Simulation summary

[r2SCAN+D3(BJ)] rhombohedral MgCdI₄ in R-3m, Cu_Cd, substitution level 1/4: lattice parameter a = 4.175 Å, unit-cell edge length c = 41.39 Å, ⟨d⟩ from the doped site to its 6 NNs = 2.865 Å, relative change in mean atomic volume = -1.524 %
[r2SCAN] monoclinic Ir₃Cu in C2/m: lattice parameter a = 8.834 Å, lattice constant b = 2.710 Å, unit-cell edge length c = 4.637 Å
[r2SCAN] Pt4Ag in R-3m: lattice parameter a = 2.773 Å, unit-cell edge length c = 35.10 Å
[r2SCAN] MgNiP in P63/mmc, As substituting for P, 1 in 8: lattice parameter a = 3.753 Å, unit-cell edge length c = 7.393 Å, ⟨d⟩ from the doped site to its 3 NNs = 2.249 Å, relative change in mean atomic volume = 1.214 %
[r2SCAN] tetragonal Nb₄CoAs in P4/mcc: lattice parameter a = 6.207 Å, unit-cell edge length c = 5.081 Å
[r2SCAN] tetragonal Cr₂MnPd₉ in P4/mmm: lattice parameter a = 3.896 Å, unit-cell edge length c = 11.69 Å
[r2SCAN] NbAu4 in I4/m: lattice parameter a = 6.413 Å, unit-cell edge length c = 4.231 Å, ρ_calc = 16.81 g/cm³, average nearest-neighbour interatomic distance = 2.847 Å, avg. distance from Nb to its 12 NNs = 2.897 Å
[r2SCAN] monoclinic Ga₇P₆As in Cm, Sb_P (site 1 of 6), substitution level 1/12: lattice parameter a = 12.96 Å, lattice constant b = 3.912 Å, unit-cell edge length c = 11.72 Å, ⟨d⟩ from the doped site to its 4 NNs = 2.570 Å, relative change in mean atomic volume = 2.592 %
[HSE06] rhombohedral Bi₆MoO₁₂ in R-3, S_O (next to 2 Bi), substitution level 1/24: lattice parameter a = 11.12 Å, unit-cell edge length c = 9.406 Å, ⟨d⟩ from the doped site to its 2 NNs = 2.634 Å
[PBEsol] Mg2VO4 in Fd-3m, Au substituting for Mg, 1 in 8: lattice parameter a = 8.436 Å, ⟨d⟩ from the doped site to its 6 NNs = 2.367 Å, relative change in mean atomic volume = 3.807 %
[r2SCAN] Zn4S3Te in P-4m2, Al substituting for Zn (next to 4 S), 1 in 16: lattice parameter a = 3.984 Å, unit-cell edge length c = 11.03 Å, ⟨d⟩ from the doped site to its 4 NNs = 2.305 Å, relative change in mean atomic volume = 1.152 %
[r2SCAN] tetragonal Mg₁₄YSc in P4/mmm (remark: doubtful: the k-mesh, or the interpolation on it, may be too coarse): lattice parameter a = 6.935 Å, unit-cell edge length c = 7.713 Å
[r2SCAN] tetragonal La₂IrPt₃Si₄ in P-4m2: lattice parameter a = 4.218 Å, unit-cell edge length c = 10.11 Å
[r2SCAN] trigonal Au₃In₄Sn₂ in P-3m1, Zn_Sn, substitution level 1/8: lattice parameter a = 4.692 Å, unit-cell edge length c = 11.27 Å, ⟨d⟩ from the doped site to its 4 NNs = 2.773 Å, relative change in mean atomic volume = -1.416 %
[r2SCAN] φ-AgIn₂, Al_In, dopant: Al, 6.25%: lattice parameter a = 6.795 Å, unit-cell edge length c = 5.771 Å, ⟨d⟩ from the doped site to its 15 NNs = 3.323 Å, relative change in mean atomic volume = -1.292 %
[r2SCAN] tetragonal Ta₃TiVC₅ in I4mm: lattice parameter a = 3.107 Å, unit-cell edge length c = 21.90 Å, ρ_calc = 11.02 g/cm³, average nearest-neighbour interatomic distance = 2.156 Å, minimum interatomic distance = 2.120 Å
[r2SCAN] rhombohedral NaAg₂InCl₆ in R3, Cd_In, dopant: Cd, 14.3%: lattice parameter a = 6.786 Å, unit-cell edge length c = 18.28 Å, ⟨d⟩ from the doped site to its 6 NNs = 2.642 Å, relative change in mean atomic volume = -0.015 %
[r2SCAN] trigonal Cu₂GaAlO₄ in P-3m1: lattice parameter a = 2.908 Å, unit-cell edge length c = 11.40 Å
[r2SCAN] tetragonal TaNi₁₄Ga in P4/mmm, Fe_Ni (site 1 of 5), substitution level 1/28: lattice parameter a = 5.017 Å, unit-cell edge length c = 7.051 Å, ⟨d⟩ from the doped site to its 12 NNs = 2.492 Å, relative change in mean atomic volume = 0.315 %
[r2SCAN] rhombohedral SrBi₂SnO₆ in R3: lattice parameter a = 6.002 Å, unit-cell edge length c = 15.05 Å
[r2SCAN] monoclinic YScInN₃ in P2/m: lattice parameter a = 5.784 Å, lattice constant b = 3.340 Å, unit-cell edge length c = 8.021 Å
[r2SCAN] Pd7Cu2 in P-31m, Zn substituting for Cu, 25% Zn: lattice parameter a = 4.738 Å, unit-cell edge length c = 6.630 Å, ⟨d⟩ from the doped site to its 12 NNs = 2.704 Å, relative change in mean atomic volume = 0.498 %
[HSE06] wurtzite gallium phosphide, Bi_Ga, dopant: Bi, 4.17%: lattice parameter a = 3.886 Å, unit-cell edge length c = 6.373 Å, ⟨d⟩ from the doped site to its 4 NNs = 2.709 Å, relative change in mean atomic volume = 2.099 %
[HSE06] triclinic copper tungstate (remark: not the ground state): lattice parameter a = 4.795 Å, lattice constant b = 4.874 Å, unit-cell edge length c = 5.946 Å; vs lab value: a = 4.709, b = 5.845, c = 4.884 Å (triclinic cuproscheelite, powder x-ray diffraction, on the paper's own axes)